Computed values

InCdGaO4 (R3m), P = 7.5 GPa; SevenNet-l3i5 (machine-learned potential); volume: 12.7 Å³ per atom
Ni3Ru3P4 (Pmm2); GGA-PBE; density of states within about 0.2 eV of the Fermi level: 0.523 states/eV per atom; largest spin moment on one atom: 0.259 μB
VTaC2 (P4/mmm); GGA-PBEsol; formation energy: -0.54 eV per atom
Zn2CdMg3O6 (Cm), under biaxial strain of +2.4% in the (001) plane; GGA-PBEsol; energy relative to the unstrained cell: 6.535 meV/atom; mean in-plane stress, positive in tension: 3.445 GPa
MnCuRbS2 (I-4m2), under biaxial strain of -1.5% in the (001) plane; GGA-PBE; net magnetic moment: 1.00 μB per atom
anatase (titanium(IV) oxide); optB86b-vdW; mean electron effective mass: 0.58 electron masses [measured: electron mass = 1 m_e (anatase, single crystal)]
Ga2SeS, ultrathin sheet, +1% in-plane biaxial strain; GGA-PBE (remark: doubtful); hole mass (harmonic mean over directions): 3.304 m_e
Hf2CN (P4/mmm), under biaxial strain of -0.8% in the (001) plane; GGA-PBEsol; volume: 11.6 Å³ per atom
rock-salt indium(II) selenide; PBE+D3(BJ); volume: 24.9 Å³ per atom
Fe6Al2C (P4/mmm); r²SCAN; density of states within about 0.2 eV of the Fermi level: 0.622 states/eV per atom; spin polarisation near the Fermi level: -12.87 %; largest spin moment on one atom: 2.572 μB
Hg4SeTe3 (P-43m), uniaxial strain ε = -2.4% along [111]; GGA-PBE; energy relative to the unstrained cell: 2.794 meV/atom; uniaxial stress, positive in tension: -1.074 GPa
InP (P63/mmc); GGA-PBE; bulk modulus: 71 GPa [measured: InP (F-43m): bulk modulus = 71 GPa (from measured elastic constants)]
Mo3Cr3CN5 (P3m1); AM05; net magnetic moment: 0.58 μB per atom
PbSi5C5Sn (P3m1), P = 2 GPa; rev-vdW-DF2; lattice constant a: 3.111 Å; lattice constant c: 19.08 Å; density: 5.466 g/cm³; mean distance to the nearest neighbour: 2.000 Å; shortest distance from Pb to its first shell of neighbours: 2.789 Å; longest distance from Pb to its first shell of neighbours: 3.111 Å
ZnCd2SeTe2 (P3m1); revPBE+D3(BJ); volume: 29.8 Å³ per atom
Mg5MnSe2Te4 (Cm); GGA-PBE; volume: 31.3 Å³ per atom
SnCo2CaO6 (R32), P = 3 GPa; GGA-PBEsol; lattice constant a: 5.245 Å; lattice constant c: 12.15 Å; density: 6.412 g/cm³; mean distance to the nearest neighbour: 1.932 Å; shortest distance from Sn to its first shell of neighbours: 2.065 Å; longest distance from Sn to its first shell of neighbours: 2.065 Å
Ba2ZrSnO6 (P4/mmm); LDA (remark: doubtful); hole mass (harmonic mean over directions): 1.074 m_e
Sn8Pb2Se5Te5 (Cm), under biaxial strain of -0.8% in the (001) plane; LDA; energy relative to the unstrained cell: 0.902 meV/atom; mean in-plane stress, positive in tension: -0.659 GPa
Ge2SbGaTe5 (P3m1); rev-vdW-DF2; volume: 28.4 Å³ per atom
TaCr3Tl2O8 (R-3m); PBE+U; net magnetic moment: 0.00 μB per atom
graphite (carbon) (P6_3/mmc), under biaxial strain of +1% in the (0001) plane; LDA; lowest optical phonon at the zone centre (negative if imaginary): 45.44 cm⁻¹
NiCo2Fe (P4/mmm), uniaxial strain ε = -2% along [100]; MEAM (force field); energy relative to the unstrained cell: 2.480 meV/atom; uniaxial stress, positive in tension: -3.488 GPa
Ga2InP2As (P3m1), P = 4 GPa; rev-vdW-DF2; volume: 22.3 Å³ per atom